1. AuF (Pnma): HSE06 computed band gap E_g 0.2 eV
2. La2Pd2Ga (Immm): r²SCAN closest Pd–Ga contact distance 2.73 Å, closest La–Pd contact distance 3.00 Å
3. kurgantaite SrCaB₅O₉Cl·H₂O: r²SCAN average Bader volume of Sr 17.8 Å³, average Bader volume of Ca 12.2 Å³, average Bader volume of H 1.8 Å³, average Bader volume of B 1.3 Å³, average Bader volume of O 13.8 Å³, average Bader volume of Cl 30.4 Å³
4. orthorhombic HfIr₃Zn₂ (Cmmm): r²SCAN ρλ along the worst axis 21.5 ×10⁻¹⁶ Ω m²
5. rhombohedral strontium germanate (SrGeO₃) (R3̄): r²SCAN computed smallest direct gap 4.63 eV [lab value: SrGeO3 (cubic perovskite, Pm-3m): smallest direct gap = 3.5 eV]
6. Cs2SrEuSb2 (P-4m2): r2SCAN+rVV10 closest Eu–Sb contact distance 3.29 Å, closest Sr–Sb contact distance 3.29 Å, closest Cs–Sb contact distance 3.84 Å
7. Rb2Np2SnSe6 (C2/m), 237Np Mössbauer spectrum: r2SCAN+rVV10 Np isomer shift δ (vs. NpAl₂) 3 mm/s
8. triclinic Ag₂PdAuI₆ (P1̄): HSE06 computed smallest direct gap 0.65 eV
9. trigonal CsScVBr₆ (P312): r2SCAN+U+rVV10 effective hole mass parallel to the ab plane 28 m₀
10. monoclinic Na₃BiPu₂Te₆ (C2/m): r2SCAN+rVV10 shifted to the HSE06 gap refractive index at 589 nm nearly normal to the ab plane 2.79, refractive index at 589 nm for light polarized at 32° to a 3.06, index of refraction at 32° to the b-axis for a wavelength of 589 nm 3.13
11. cubic K₄NaMg₃F₁₂ (Im3̄m): r²SCAN CIELAB lightness L* 14, CIELAB a* -1, CIE b* -4, metric chroma C*_ab 4
12. monoclinic Pb₂MnPuO₆ (C2/m): r2SCAN+U shifted to the HSE06 gap long-wavelength refractive index 2.38, ε_∞ 5.65, refractive index at 589 nm 2.49, double refraction at long wavelengths 0.227, birefringence at 589 nm 0.258, Abbe number 13
13. orthorhombic MgCr₂O₆ (Amm2): r2SCAN+U elastic stiffness constant C44 11.4 GPa, elastic stiffness constant C55 4.8 GPa, elastic stiffness constant C66 24.1 GPa
14. hexagonal SrLa₂Rh (P6₃/mmc): r²SCAN electronic density of states at the Fermi level N(E_F) 0.76 per eV per atom
15. C24H28B2N16O2Sr (P-1): r2SCAN+rVV10 rate of change of the band gap with pressure -147 meV/GPa, computed band gap volume deformation potential 1.73 eV, computed volume deformation potential of the minimum direct band gap 1.72 eV, bulk modulus B 11.8 GPa
16. tetragonal Sr₂PdAu₇ (P4̄m2): r²SCAN Pd 4d PDOS per atom integrated over occupied states 9.5, centre of gravity of the occupied Pd 4d states with respect to the Fermi energy -2.09 eV, Au 5d PDOS per atom integrated over occupied states 9.8, centre of gravity of the occupied Au 5d states with respect to the Fermi energy -4.35 eV
17. tetragonal Mg₁₂In₃Sn (P4/mmm): r²SCAN electronic density of states at the Fermi level N(E_F) 0.38 per eV per atom
18. CrPt6Ga (P4/mmm): r²SCAN Ga 4p PDOS per atom integrated over occupied states 2.2, centre of gravity of the occupied Ga 4p states with respect to the Fermi energy -5.03 eV
19. trigonal Zr₂CI₂ (P3̄m1): r2SCAN+rVV10 average volume per atom 23 Å³/atom
20. orthorhombic RhAuZn₆ (Fmmm): r²SCAN CIELAB lightness L* 84, CIELAB a* 0.00, CIE b* 3, metric chroma C*_ab 3
21. tetragonal La₃GeN (P4/mbm): r2SCAN+rVV10 imaginary part of the interband dielectric function at 0.5 eV 26, imaginary part of the interband dielectric function at 0.75 eV 23, imaginary part of the interband dielectric function at 1 eV 16, imaginary part of the interband dielectric function at 1.25 eV 16, imaginary part of the interband dielectric function at 1.5 eV 16, imaginary part of the interband dielectric function at 2 eV 13
22. YRu4Ge6 (I-42m): r²SCAN shear modulus μ 76.7 GPa, modulus of elasticity in tension 198 GPa, ν 0.29, crystallographic density D_x 8.08 g/cm^3, bulk modulus B 159 GPa, universal anisotropy index A^U 0.05
23. monoclinic AgCuAs₂O₆ (C2/c): r²SCAN (remark: elastically unstable) elastic stiffness constant C44 6.0 GPa, elastic stiffness constant C55 23.8 GPa, elastic stiffness constant C66 14.1 GPa, elastic stiffness constant C15 16.3 GPa, elastic stiffness constant C25 8.6 GPa, elastic stiffness constant C35 21.3 GPa
24. tetragonal Ni₃Pt (P4/mmm): r²SCAN elastic stiffness constant C11 339 GPa, elastic stiffness constant C12 172 GPa, elastic stiffness constant C13 186 GPa, elastic stiffness constant C33 259 GPa, elastic stiffness constant C44 140 GPa, elastic stiffness constant C66 85.5 GPa